r2SCAN gives Hg substituting for Zn (site 3 of 5) in Cd3Zn5S5Se3 [Pm] (1 in 10) a lattice parameter a of 6.979 Å, a unit cell dimension b of 4.020 Å, a unit cell dimension c of 13.44 Å, a doped-site bond distance d$_{avg}$, averaged over the 4 nearest neighbours of 2.565 Å and a relative variation of the volume per atom of 1.666 %.

HSE06 gives SnSrNa$_{2}$I$_{6}$ [R3] a lattice parameter a of 8.127 Å and a unit cell dimension c of 22.03 Å.

r2SCAN predicts that ZnSrO$_{2}$ [Pna2$_{1}$] has a lattice parameter a of 6.274 Å, a unit cell dimension b of 7.216 Å and a unit cell dimension c of 5.543 Å.

r2SCAN+rVV10 gives MgTeMoO6 [P21212] a lattice parameter a of 5.020 Å, a unit cell dimension b of 5.255 Å, a unit cell dimension c of 8.816 Å, a mass density of 4.911 g/cm³, an average nearest-neighbour interatomic distance of 1.842 Å and an average spacing between neighboring layers of 8.816 Å. In the lab, it shows a = 5.038, b = 5.269, c = 8.899 Å (296 K, diffraction, on the paper's own axes).

r2SCAN predicts that silver at the zinc position (site 2 of 2) in monoclinic ZnP$_{2}$ (sublattice concentration 1/16) has a lattice parameter a of 8.887 Å, a unit cell dimension b of 7.279 Å, a unit cell dimension c of 7.481 Å, a doped-site bond distance d$_{avg}$, averaged over the 4 nearest neighbours of 2.462 Å and a relative variation of the volume per atom of 0.427 %.

r2SCAN predicts that nitrogen at the oxygen position in NbLaPO [P4/nmm] (sublattice concentration 1/8) has a lattice parameter a of 4.076 Å, a unit cell dimension c of 9.278 Å, a doped-site bond distance d$_{avg}$, averaged over the 4 nearest neighbours of 2.335 Å and a relative variation of the volume per atom of 1.595 %.

r2SCAN gives pyrite-type PdN$_{2}$ (remark: doubtful) a lattice parameter a of 5.025 Å.

PBEsol gives Co$_{3}$Yb [R-3m] (remark: doubtful) a lattice parameter a of 4.878 Å.

r2SCAN gives Ti$_{2}$Te [C2/m] a lattice parameter a of 14.24 Å, a unit cell dimension b of 3.652 Å, a unit cell dimension c of 9.496 Å, a mass density of 6.011 g/cm³, an average nearest-neighbour interatomic distance of 2.757 Å and a β (conventional cell) of 91.42 degrees.

HSE06 predicts that NbTaSc$_{2}$O$_{8}$ [C2] has a lattice parameter a of 6.768 Å, a unit cell dimension b of 10.59 Å and a unit cell dimension c of 4.923 Å.

r2SCAN predicts that antimony at the cadmium position in CdCN$_{2}$ [R-3m] (sublattice concentration 1/8) has a lattice parameter a of 3.616 Å, a unit cell dimension c of 14.41 Å, a doped-site bond distance d$_{avg}$, averaged over the 6 nearest neighbours of 2.479 Å and a relative variation of the volume per atom of 2.967 %.

r2SCAN gives sulfur at the phosphorus position (next to 1 Al and 3 Ga) in ordered Ga$_{0.5}$Al$_{0.5}$P [P3m1] (sublattice concentration 1/18) a lattice parameter a of 3.860 Å, a unit cell dimension c of 6.331 Å, a doped-site bond distance d$_{avg}$, averaged over the 4 nearest neighbours of 2.443 Å and a relative variation of the volume per atom of 0.190 %.

r2SCAN predicts that iridium at the silicon position in Hf$_{2}$Si [I4/mcm] (sublattice concentration 1/8) has a lattice parameter a of 6.534 Å, a unit cell dimension c of 5.228 Å, a doped-site bond distance d$_{avg}$, averaged over the 10 nearest neighbours of 2.758 Å and a relative variation of the volume per atom of 0.748 %.

r2SCAN predicts that antimony at the tin position in SnIn$_{4}$Ag$_{3}$ [P3m1] (sublattice concentration 1/4) (remark: doubtful: the cells may differ in a second way, such as a distortion that only some of them made, so their differences needn't come from the stated change) has a lattice parameter a of 3.156 Å, a unit cell dimension c of 21.53 Å, a doped-site bond distance d$_{avg}$, averaged over the 12 nearest neighbours of 3.466 Å and a relative variation of the volume per atom of 1.516 %.

r2SCAN predicts that NiInO$_{3}$ [R3c] has a lattice parameter a of 5.200 Å, a unit cell dimension c of 13.43 Å, a mass density of 7.018 g/cm³, an average nearest-neighbour interatomic distance of 1.975 Å and a shortest interatomic distance of 1.942 Å.

r2SCAN predicts that cadmium at the indium position (8-fold site) in In$_{3}$Zn$_{8}$La$_{3}$ [C2/m] (sublattice concentration 1/6) has a lattice parameter a of 14.39 Å, a unit cell dimension b of 9.641 Å, a unit cell dimension c of 4.506 Å, a doped-site bond distance d$_{avg}$, averaged over the 2 nearest neighbours of 2.682 Å and a relative variation of the volume per atom of -0.406 %.

r2SCAN gives phosphorus at the nitrogen position in Mo$_{3}$N$_{2}$ [R-3m] (sublattice concentration 1/14) a lattice parameter a of 2.878 Å, a unit cell dimension c of 24.01 Å, a doped-site bond distance d$_{avg}$, averaged over the 6 nearest neighbours of 2.321 Å and a relative variation of the volume per atom of 2.478 %.

r2SCAN predicts that Hf2FeIr [Fm-3m] has a lattice parameter a of 6.429 Å.

r2SCAN predicts that BiAlO$_{4}$ [Cmmm] has a lattice parameter a of 6.465 Å, a unit cell dimension b of 6.554 Å, a unit cell dimension c of 3.160 Å, a mass density of 7.440 g/cm³, an average nearest-neighbour interatomic distance of 1.943 Å and a shortest interatomic distance of 1.889 Å.

r2SCAN gives V$_{2}$ZnO$_{4}$ [R3m] a lattice parameter a of 5.882 Å and a unit cell dimension c of 14.80 Å.

r2SCAN predicts that Sc$_{2}$S [P6$_{3}$mc] has a lattice parameter a of 3.539 Å and a unit cell dimension c of 11.45 Å.

r2SCAN predicts that Na5HF4 [C2/m] has a lattice parameter a of 10.81 Å, a unit cell dimension b of 3.259 Å, a unit cell dimension c of 7.983 Å, a mass density of 2.605 g/cm³, an average nearest-neighbour interatomic distance of 2.288 Å and a β (conventional cell) of 119.5 degrees.

r2SCAN predicts that radium at the rubidium position in CuRbO [I4/mmm] (sublattice concentration 1/12) has a lattice parameter a of 9.496 Å, a unit cell dimension c of 5.834 Å, a doped-site bond distance d$_{avg}$, averaged over the 4 nearest neighbours of 2.745 Å and a relative variation of the volume per atom of 0.636 %.

PBEsol gives rubidium at the potassium position (next to 2 K and 7 Sb) in KSb [P2$_{1}$/c] (sublattice concentration 1/16) a lattice parameter a of 7.163 Å, a unit cell dimension b of 6.969 Å, a unit cell dimension c of 13.36 Å, a doped-site bond distance d$_{avg}$, averaged over the 9 nearest neighbours of 3.783 Å and a relative variation of the volume per atom of 0.784 %.